DFT results

DFT-r2SCAN gives Ta5BSn3 (space group P6_3/mcm, hexagonal) a volume of 17.5 Å³/atom. DFT-PBEsol predicts that InAl4P2As3 (space group Imm2) has a volume of 22.8 Å³/atom. DFT-HSE06 gives Co2NbB4 (space group Immm, orthorhombic) (using the CrCo2B4 cell parameters) a theoretical band gap of 0.00 eV. GW (G₀W₀@HSE06) gives Sr2MoO5 (space group I4mm) (on the lattice of Ba2MoO5) a theoretical smallest direct gap of 5.441 eV. HSEsol gives TiZrPb2O6 (space group Fm-3m, cubic) a theoretical band gap of 3.47 eV. SevenNet-l3i5 (machine-learned potential) gives Rh2CrCa (space group P4/mmm, tetragonal) (at 12 gigapascals) a volume of 15.1 Å³/atom. DFT-PBEsol predicts that HfNb3In2 (space group P1) (-3% biaxial strain in the (001) plane, other dimensions held) has a density of states within about 0.4 eV of the Fermi level of 0.721 states/eV per atom, an energy relative to the unstrained cell of 36.96 meV/atom and a mean in-plane stress, positive in tension of -11.17 GPa. r2SCAN+D3(BJ) gives ordered W0.25Mo0.75Se2 (space group P-6m2, hexagonal) (-1% biaxial strain parallel to (0001)) a volume of 20.2 Å³/atom. DFT-r2SCAN gives SnHfCa3O7 (space group I4mm, tetragonal) a formation energy of -3.02 eV/atom. PET-OMat-S (machine-learned potential) gives Ni2PtCo3W2 (space group Pmm2, orthorhombic) (uniaxially strained by +1.5% along [001], zero transverse strain) an energy relative to the unstrained cell of 3.145 meV/atom and a uniaxial stress, positive in tension of 5.205 GPa. DFT-PBEsol predicts that ZnNi4U (space group F-43m, cubic) has a density of states within about 0.2 eV of the Fermi level of 0.966 states/eV per atom. DFT-HSE06 gives Bi9Cd4Sr9 (space group Pbam, orthorhombic) (-1% biaxial strain parallel to (010)) a theoretical band gap of 0.00 eV. DFT-HSE06 gives TiGeSe (space group P4/nmm, tetragonal) (under uniaxial strain of -0.5% in the [100] direction) a theoretical band gap of 0.00 eV. r2SCAN+D3(BJ) gives ordered TaSe0.25S2.75 (space group Pm, monoclinic) (+1% biaxial strain parallel to (010)) a longest distance from Se to its first shell of neighbours of 2.632 Å and a strain normal to the (010) plane of -0.238 %. PBEsol+DMFT predicts that B20 FeSi has a largest lasting moment of a d shell in the paramagnet of 0.287 μB and a largest instantaneous moment of a d shell of 1.623 μB. PET-OMat-S (machine-learned potential) predicts that Mn2FeAs (space group F-43m) (+2% biaxial strain in the (110) plane) has a volume of 11.9 Å³/atom. DFT-PBEsol predicts that Y5C (space group R-3m) (+2.4% uniaxial strain along [1-100], other dimensions held) has a density of states within about 0.2 eV of the Fermi level of 1.122 states/eV per atom, an energy relative to the unstrained cell of 4.514 meV/atom and a uniaxial stress, positive in tension of 2.405 GPa. DFT-HSE06 gives Zn2Zr3O8 (space group C2/m) a theoretical band gap of 4.98 eV. LAK predicts that Ge2Bi2Te5 (space group P1, triclinic) (ordering with P1 symmetry, 44% of pairs unlike) (remark: doubtful: it includes the strain energy of another functional's geometry) has a formation energy of 0.00 eV/atom. When Ge2Bi2Te5 (P-3m1) is measured, the formation enthalpy is -210 kJ/mol (powder, 298 K, EMF of concentration cells). MVS predicts that C28H32ZnO9 (space group C2, monoclinic) (using the C28H32CdO9 cell parameters) has a theoretical band gap of 3.19 eV. DFT (LDA) predicts that Au5Ta (space group Cmmm, orthorhombic) (remark: doubtful: it includes the strain energy of another functional's geometry) has a formation energy of 0.04 eV/atom. DFT-PBEsol gives CoNi5Cu4 (space group P4/mmm) (-1.6% uniaxial strain along [100]) a largest spin moment on one atom of 1.646 μB, an energy relative to the unstrained cell of 2.177 meV/atom and a uniaxial stress, positive in tension of -4.092 GPa. r2SCAN+D3(BJ) predicts that C6H3F3 (space group C2/c) (at 4.5 GPa) has a lattice constant a of 7.398 Å, a lattice constant b of 10.48 Å, a lattice constant c of 6.065 Å, a density of 2.096 g/cm³, a mean distance to the nearest neighbour of 1.205 Å and a shortest distance from H to its first shell of neighbours of 1.073 Å. Experiment gives C6H3F3 (C2/c) a = 7.424, b = 11.59, c = 7.047 Å (single crystal, 233 K, single-crystal X-ray diffraction, on the paper's own axes). HSE06+D3(BJ) predicts that C4H8N10O8 (space group P-1, triclinic) (-1.6% biaxial strain parallel to (010)) has a theoretical band gap of 3.68 eV. SG4 predicts that MoHf2Ge2 (space group P4/mbm, tetragonal) has a formation energy of -0.73 eV/atom. AM05 gives PbCo (space group C2/m, monoclinic) (using the CoSn cell parameters) a density of states within about 0.2 eV of the Fermi level of 0.777 states/eV per atom. DFT-r2SCAN gives PuSb (space group Fm-3m, cubic) (+0.75% biaxial strain parallel to (001)) a density of states within about 0.2 eV of the Fermi level of 2.608 states/eV per atom, a mean Fermi velocity of 1.072 10⁵ m/s, a spin polarisation near the Fermi level of 96.27 %, a largest spin moment on one atom of 4.990 μB, an energy relative to the unstrained cell of 1.711 meV/atom and a mean in-plane stress, positive in tension of 1.070 GPa. Experimentally, unstrained PuSb (Fm-3m) has an ordered moment of 0.63 μB (for Pu). DFT-r2SCAN gives TlAsP2S6 (space group P2_1, monoclinic) a hole mass (harmonic mean over directions) of 2.121 m_e. DFT-HSE06 gives RbIBr2 (space group R-3m) (+2.4% uniaxial strain along [0001]) a mean transverse strain of -1.223 %. DFT-HSE06 gives Be7MgS5Se3 (space group P3m1, trigonal) an onset of strong absorption (10 per μm) of 5.738 eV, a reflectance at 589 nm of 15.49 %, a refractive index at 589 nm of 2.298, an extinction coefficient at 589 nm of 0.000, a refractive index at 193 nm of 3.624 and an extinction coefficient at 193 nm of 0.625. DFT-HSE06 predicts that Fe2ScY5O2 (space group Amm2, orthorhombic) (remark: doubtful: the cell isn't fully relaxed) has a formation energy of -1.16 eV/atom. DFT-PBEsol predicts that BiGe6As (space group R3m) (remark: doubtful) has a density of states within about 0.2 eV of the Fermi level of 0.492 states/eV per atom.